Simulation summary

Task: estimate the DD-r2SCANH with spin-orbit coupling result for BeAl2SiAs4 (space group Pc).
Answer: calculated band gap 1.86 eV

Q: What does DD-RSH-CAM give for α-LiAlO2 (space group R-3m)?
A: The calculated band gap is 10.63 eV.

Task: estimate the HSE06 result for ZrRu6AlC2 (space group Fm-3m, #225).
Answer: calculated band gap 0.00 eV

Task: estimate the HSE06 result for Ga3Al8IrO18 (space group P21/m, #11).
Answer: calculated band gap 3.77 eV

As measured, BiInSe3 (alloy, R-3m) has a band gap of 0.85 eV (film, optical).
Q: What does r2SCAN+rVV10 give for BiInSe3 (space group R3m, #160)?
A: The calculated band gap is 1.05 eV.

Task: estimate the HSE06 result for ZnCN2 (space group I-42d).
Answer: calculated band gap 4.35 eV

Q: What does HSE06 give for MoHg7SbP12 (space group P-3, #147)?
A: The calculated band gap is 0.14 eV.

Task: estimate the HSE06 result for Si39C41 (space group Pm, #6).
Answer: calculated band gap 3.05 eV

Task: estimate the HSE06 result for Mg2TeSe (space group P-4m2).
Answer: calculated band gap 2.84 eV

Task: estimate the HSE06 result for Li2Mg5Ga4Te12 (space group I-4, #82).
Answer: calculated band gap 2.38 eV

Task: estimate the HSE06 result for Ge2ON2 (space group Imm2, #44).
Answer: calculated band gap 4.31 eV

In the lab, MgTe (F-43m) shows a band gap of 3.5 eV (quoted in the Experimental column of Table 1).
Task: estimate the HSE06 result for magnesium telluride (space group P42/mnm, #136).
Answer: calculated band gap 3.28 eV

Q: What does r2SCAN+rVV10 give for AgAl3V2O10 (space group R-3m, #166)?
A: The calculated band gap is 2.97 eV.

Task: estimate the HSE06 result for Zn2ZrON2 (space group P63mc).
Answer: calculated band gap 2.75 eV

Experiment gives Cu2O (Pn-3m) a band gap of 2.1 eV (direct).
Q: What does HSE06 give for cuprite cuprous oxide?
A: The calculated band gap is 2.03 eV.

Task: estimate the HSE06 result for Sr16PoTe15O64 (space group P2).
Answer: calculated band gap 3.33 eV

In experiments on GdTe (Fm-3m), the band gap is 0 eV (cubic, metallic, no gap).
Q: What does r2SCAN give for GdTe (space group Fm-3m)?
A: The calculated band gap is 0.00 eV.

Measurements on GeI2 (P-3m1) find a band gap of 2.59 eV (optical measurement).
Task: estimate the HSE06 result for GeI2 (space group P63/m).
Answer: calculated band gap 1.20 eV

Task: estimate the HSE06 result for Ta2SbSe2 (space group P21/m, #11).
Answer: calculated band gap 0.00 eV

Task: estimate the HSE06 result for LiMg14GaS16 (space group I4/mmm, #139).
Answer: calculated band gap 2.73 eV

Task: estimate the HSE06 result for La5Au2Bi3Sb2 (space group R3m, #160).
Answer: calculated band gap 0.00 eV

Q: What does DD-r2SCANH with spin-orbit coupling give for AgInSnSe2S2 (space group Imma, #74)?
A: The calculated band gap is 1.27 eV.

Task: estimate the r2SCAN result for Mn4Ni6CuGe6 (space group Im-3m, #229).
Answer: calculated band gap 0.00 eV

Task: estimate the HSE06 result for CaLa2SnO6 (space group P21/c, #14).
Answer: calculated band gap 5.93 eV